First-principles data

FeCu2SiS4 (Pmn21), spins 90° spiral / HSE06 / highest spin magnetic moment among all atomic sites: 3.443 μ_B [experimental value: FeCu2SiS4 (Pmn21): ordered moment 2.9 μB (for Fe, 2 K, neutron powder diffraction)]
InAg2Ce (Fm-3m) / EV93 / highest spin magnetic moment among all atomic sites: 0.835 μ_B [experimental value: ordered moment 0.97 μB (L21 type (Heusler), for Ce, 2.2 K, neutron diffraction)]
CrHfF6 (I4/mmm), spins alternating (101) planes / PBEsol+U / highest spin magnetic moment among all atomic sites: 3.727 μ_B
NiBa3O4 (R-3c), +1% biaxial strain in the (0001) plane / HLE16 / highest spin magnetic moment among all atomic sites: 1.239 μ_B
Al2CoSO8 (Cmmm), +0.8% biaxial strain in the (001) plane / HSE06 / highest spin magnetic moment among all atomic sites: 0.913 μ_B / E_strained − E_unstrained: 1.292 meV/atom / direction-averaged in-plane stress σip (positive for tension): 3.542 GPa
FeBi2ScO6 (R-3), on the lattice of TiBi2FeO6 / r²SCAN / highest spin magnetic moment among all atomic sites: 4.104 μ_B
Pt4Co (R-3m), spins parallel / LDA / highest spin magnetic moment among all atomic sites: 1.971 μ_B
RuTiBa4O8 (Cmmm), -1.5% uniaxial strain along [010], other dimensions held / r²SCAN / highest spin magnetic moment among all atomic sites: 1.412 μ_B / E_strained − E_unstrained: 2.493 meV/atom / uniaxial stress σ (positive in tension): -3.100 GPa
CaTiF5 (Immm) / HSE06 (remark: not the ground state) / highest spin magnetic moment among all atomic sites: 0.903 μ_B
CrLiK2H6 (P-3m1) / LDA / highest spin magnetic moment among all atomic sites: 2.803 μ_B
Hg3MnSe4 (P-43m), spins alternating (111) planes / HSE06 / highest spin magnetic moment among all atomic sites: 4.435 μ_B
T-phase FeBiO3, +2.4% uniaxial strain along [110], other dimensions held / HSE06 / highest spin magnetic moment among all atomic sites: 4.089 μ_B [experimental value: unstrained FeBiO3 (R3c): ordered moment 3.8 μB (for Fe, approximate)]
C20H14MnO10 (P-1) / HSE06 / highest spin magnetic moment among all atomic sites: 4.391 μ_B
NiSeO3 (Pnma) / TM (remark: not the ground state) / highest spin magnetic moment among all atomic sites: 1.659 μ_B [experimental value: ordered moment 2.11 μB (for Ni, 2.3 K, neutron powder diffraction)]
AlRuCrHf (F-43m), +0.8% biaxial strain in the (111) plane / rSCAN / highest spin magnetic moment among all atomic sites: 3.267 μ_B
Na3FeAs2 (Ibam) / PBE / highest spin magnetic moment among all atomic sites: 2.850 μ_B
TlTbS2 (R-3m) / HSE06 / highest spin magnetic moment among all atomic sites: 5.899 μ_B
Ho2CN2O2 (P-3m1), at 20 GPa / PBEsol (remark: doubtful: the cells may be in different spin or electronic states, so their differences needn't come from the stated change) / highest spin magnetic moment among all atomic sites: 3.841 μ_B
VCo4Ge (Pmc21) / WC (remark: doubtful: the cells may differ in a second way, such as a distortion that only some of them made, so their differences needn't come from the stated change) / highest spin magnetic moment among all atomic sites: 0.540 μ_B
Mn2GaLiO6 (R3), spins ferromagnetic / PBEsol+SOC / highest spin magnetic moment among all atomic sites: 2.753 μ_B / magnitude of the largest atomic orbital magnetic moment: 0.019 μ_B
VWTa2Te8 (P3m1) / r2SCAN+rVV10 / highest spin magnetic moment among all atomic sites: 1.273 μ_B
Fe2K6O5 (Cm), +1.6% uniaxial strain along [001], other dimensions held / r²SCAN / highest spin magnetic moment among all atomic sites: 3.458 μ_B / E_strained − E_unstrained: 0.519 meV/atom / uniaxial stress σ (positive in tension): 0.733 GPa
NbTaFeO6 (Cm), spins parallel / PBEsol / highest spin magnetic moment among all atomic sites: 3.539 μ_B
trirutile Ta2NiO6 / HSE06 / highest spin magnetic moment among all atomic sites: 1.734 μ_B [experimental value: ordered moment 1.6 μB (for Ni, 1.5 K, neutron powder diffraction)]
Ir2Ca5SrO12 (P1) / PBEsol / highest spin magnetic moment among all atomic sites: 1.158 μ_B
V2OH2F2 (C2/c) / PBEsol / highest spin magnetic moment among all atomic sites: 1.484 μ_B
Fe4N3 (I4/mmm), spins alternating (100) planes / HSE06 / highest spin magnetic moment among all atomic sites: 3.138 μ_B
Ni3CoRu6 (P4mm), -3.6% biaxial strain in the (001) plane, other dimensions held / PBEsol (remark: doubtful) / highest spin magnetic moment among all atomic sites: 0.567 μ_B
Ga2MoNaF6 (Fm-3m) / sX-LDA / highest spin magnetic moment among all atomic sites: 2.672 μ_B
VSrI4 (P2/m) / r2SCAN+rVV10 / highest spin magnetic moment among all atomic sites: 2.667 μ_B
VBaNaF6 (P312), -1% biaxial strain in the (0001) plane / LDA / highest spin magnetic moment among all atomic sites: 1.708 μ_B / E_strained − E_unstrained: 0.596 meV/atom / direction-averaged in-plane stress σip (positive for tension): -0.644 GPa
HoSCl (Pmmn) / LDA (VWN) / highest spin magnetic moment among all atomic sites: 3.753 μ_B